Simulation summary

We ran SevenNet-l3i5 (machine-learned potential) on HfTi2C3 (I4/mmm) and found that its bulk modulus B0 is 241 GPa.
When ordered Sc0.5In0.5N (R3m) ((0001) plane strained biaxially by -1.6%) is calculated with DFT (PBEsol), the bulk modulus B0 is 154 GPa.
We ran PET-MAD-S 1.6 (machine-learned potential) on SiTaC2 (R-3m) and found that its bulk modulus B0 is 262 GPa.
We ran DFT (PBEsol) on AlB3N4 (P-4m2) and found that its bulk modulus B0 is 321 GPa.
When β-tin(II) telluride is calculated with DFT (PBE), the bulk modulus B0 is 42 GPa. In experiments on SnTe (Fm-3m), the bulk modulus is 43.5 GPa (cubic, 300 K).
We ran r2SCAN meta-GGA on TiNbN2 (P-3m1) and found that its bulk modulus B0 is 311 GPa.
When rock-salt lithium iodide is calculated with DFT-LDA, the bulk modulus B0 is 26 GPa. In the lab, LiI (Fm-3m) shows a bulk modulus of 19.16 GPa (rock salt, single crystal, 295 K, adiabatic, ultrasonic pulse).
We ran DFT (PBEsol) on rock-salt calcium sulphide (Fm-3m) and found that its bulk modulus B0 is 62 GPa. As measured, it has a bulk modulus of 64 GPa (high-pressure equation of state).
When AlB2-type yttrium diboride is calculated with PET-OMAD-S (machine-learned potential), the bulk modulus B0 is 154 GPa.
We ran DFT (PBEsol) on KTO (Pm-3m) (at p = 2 GPa) and found that its bulk modulus B0 is 213 GPa. When KTaO3 (cubic perovskite, Pm-3m) at ambient pressure is measured, the bulk modulus is 235 GPa (adiabatic).
We ran PET-OMAD-S (machine-learned potential) on antiperovskite Sr3NSb (Pm-3m) and found that its bulk modulus B0 is 50 GPa.
When VTa3N4 (P-6m2) is calculated with DFT (PBEsol), the bulk modulus B0 is 354 GPa.
We ran DFT (PBEsol) on Li3Al2 (R-3m) and found that its bulk modulus B0 is 40 GPa.
When PbGeO4 (I41md) is calculated with PET-OMAD-S (machine-learned potential) (remark: doubtful: the cell is unstable against strain in DFT), the bulk modulus B0 is 151 GPa.
We ran DFT (PBEsol) on ScCuS2 (P3m1) and found that its bulk modulus B0 is 97 GPa.
When Y2LuB6 (R-3m) is calculated with PET-OMAD-S (machine-learned potential), the bulk modulus B0 is 166 GPa.
When MgZnSSe (P3m1) ((0001) plane strained biaxially by -1.5%) is calculated with DFT (PBEsol), the bulk modulus B0 is 65 GPa.
We ran PET-OMAD-S (machine-learned potential) on K4H3Cl (Pm-3m) and found that its bulk modulus B0 is 19 GPa.
When 2H-CuScO2 (P63/mmc) is calculated with DFT (PBEsol), the bulk modulus B0 is 150 GPa.
When Al6P5N (P31m) is calculated with DFT (PBEsol), the bulk modulus B0 is 99 GPa.
When CaWO4 (I41/a) is calculated with PET-OMAD-S (machine-learned potential), the bulk modulus B0 is 82 GPa. As measured, it has a bulk modulus of 74 GPa (scheelite, powder, ADXRD in diamond-anvil cell).
We ran DFT (PBEsol) on w-BN (P63mc) (at 7.5 GPa) and found that its bulk modulus B0 is 413 GPa. In the lab, BN (wurtzite, P63mc) at ambient pressure shows a bulk modulus of 400 GPa (300 K).
We ran DFT-LDA on rock-salt silver(I) chloride (Fm-3m) (at p = 2 GPa) and found that its bulk modulus B0 is 80 GPa. Experimentally, AgCl (Fm-3m) at ambient pressure has a bulk modulus of 44.5 GPa (single crystal, 260 K, from single-crystal elastic constants).
We ran DFT (PBEsol) on chalcopyrite silver thiogallate and found that its bulk modulus B0 is 73 GPa. In the lab, AgGaS2 (I-42d) shows a bulk modulus of 60 GPa (chalcopyrite).
We ran DFT (PBEsol) on magnesium silicide (Fm-3m) (+1.6% strain applied along the [111] axis) and found that its bulk modulus B0 is 54 GPa. Measurements on unstrained Mg2Si (Fm-3m) find a bulk modulus of 55 GPa (Voigt average from measured stiffnesses).
We ran PET-MAD-S 1.6 (machine-learned potential) on vacancy-ordered double perovskite rubidium hexachloroplatinate(IV) and found that its bulk modulus B0 is 13 GPa.
When Mg6BiSb3 (Cm) is calculated with PET-OMAD-S (machine-learned potential), the bulk modulus B0 is 43 GPa.
When D022 TaGa3 is calculated with PET-OMat-S (machine-learned potential), the bulk modulus B0 is 130 GPa.
When PtS (P42/mmc) (at 7.5 GPa) is calculated with DFT (PBEsol), the bulk modulus B0 is 183 GPa.
We ran DFT (PBEsol) on boron thiophosphate (I-4) and found that its bulk modulus B0 is 39 GPa.
We ran DFT (PBEsol) on KMgSb (P4/nmm) and found that its bulk modulus B0 is 24 GPa.
When MoVC2 (R-3m) is calculated with PET-OMAD-S (machine-learned potential), the bulk modulus B0 is 307 GPa.